DFT results

compound, space group, system, experiment, functional, remark, result
CdCoAl4O8, F-43m, -, -, HLE17, -, maximum atom-resolved spin moment 2.627 Bohr magnetons
Zr2VS4Se2, P3m1, -, -, HSE06+D3(BJ), -, maximum atom-resolved spin moment 1.313 Bohr magnetons
tetragonal CdGdAsO, "P4/nmm, #129", -0.8% isotropic strain within the (001) plane, -, PBEsol+SOC, -, maximum atom-resolved spin moment 6.720 Bohr magnetons; largest magnitude of the atomic orbital moment μ_L 0.033 Bohr magnetons
NiAg2Mn2O6, R3, at 4 GPa, -, AM05, -, maximum atom-resolved spin moment 2.578 Bohr magnetons
tetragonal Fe2Ca3O5Br2, "I4/mmm, #139", "(001)-plane biaxial strain: -4.5%, cell clamped out of plane", -, HSE06+D3(BJ), "doubtful: the k-mesh, or the interpolation on it, may be too coarse", maximum atom-resolved spin moment 4.130 Bohr magnetons
tetragonal Ga5IrU, "P4/mmm, #123", -, -, HSE06, -, maximum atom-resolved spin moment 2.357 Bohr magnetons
orthorhombic CuIrO4, "Cmmm, #65", -, -, HISS, -, maximum atom-resolved spin moment 1.139 Bohr magnetons
triclinic RuLaBa2O6, "P-1, #2", -, "ordered moment = 1.96 μB (powder, for Ru, neutron diffraction)", r²SCAN, -, maximum atom-resolved spin moment 2.099 Bohr magnetons
triclinic AgV2O6, "P-1, #2", -, -, HLE17, -, maximum atom-resolved spin moment 0.391 Bohr magnetons
Sr2CoZnO2S2, P3m1, -, -, PBE0, -, maximum atom-resolved spin moment 2.594 Bohr magnetons
tetragonal Al4IrCeGe2, "P4/mmm, #123", -, -, PBEsol+SOC, -, maximum atom-resolved spin moment 0.404 Bohr magnetons; largest magnitude of the atomic orbital moment μ_L 0.415 Bohr magnetons
α-oxygen, -, under uniaxial strain of +1% in the [010] direction, -, LDA, -, maximum atom-resolved spin moment 1.000 Bohr magnetons
triclinic C6H16CoN10O8, "P-1, #2", +2.4% isotropic strain within the (001) plane, -, r²SCAN0, -, maximum atom-resolved spin moment 2.796 Bohr magnetons
Tm2PdPtSb2, P-4m2, -, -, HISS, -, maximum atom-resolved spin moment 2.008 Bohr magnetons
Y2CoCrO6, R-3, on the lattice of La2CoCrO6, -, PBEsol+U+SOC, -, maximum atom-resolved spin moment 2.641 Bohr magnetons; largest magnitude of the atomic orbital moment μ_L 0.025 Bohr magnetons
ZrCo3, Pm-3m, on the lattice of ZrIr3, -, r²SCAN, -, maximum atom-resolved spin moment 1.327 Bohr magnetons
orthorhombic VMgO3, "Cmcm, #63", "(100)-plane biaxial strain: +2.4%, cell clamped out of plane", -, r²SCAN, -, maximum atom-resolved spin moment 1.036 Bohr magnetons; E(ε) − E(0) 13.89 meV atom⁻¹; average in-plane stress (tensile positive) 6.710 GPa
rhombohedral CoRh4Si2, "R-3m, #166", up-up-down spin configuration, -, optB86b-vdW, -, maximum atom-resolved spin moment 1.634 Bohr magnetons
orthorhombic CrSiO3, "Pmma, #51", 120° spiral magnetic order, -, vdW-DF2, -, maximum atom-resolved spin moment 3.515 Bohr magnetons; ΔE relative to the FM-initialised state -94.27 meV per Cr atom
monoclinic SnMnSe4, "P2/m, #10", udud magnetic order, -, HISS, -, maximum atom-resolved spin moment 3.856 Bohr magnetons
rhombohedral In2CoGeO6, "R3, #146", -, -, r²SCAN, -, maximum atom-resolved spin moment 2.681 Bohr magnetons
rhombohedral BiFe2CaO6, "R3, #146", ferromagnetic (0001) planes stacked antiferromagnetically, -, HSE06, -, maximum atom-resolved spin moment 4.098 Bohr magnetons
trigonal Ni2PbF6, "P-31m, #162", -, -, HSE06, -, maximum atom-resolved spin moment 1.786 Bohr magnetons
monoclinic Sn2Fe2Ag4Se7S, "Pm, #6", 4 GPa, -, r²SCAN, -, maximum atom-resolved spin moment 3.318 Bohr magnetons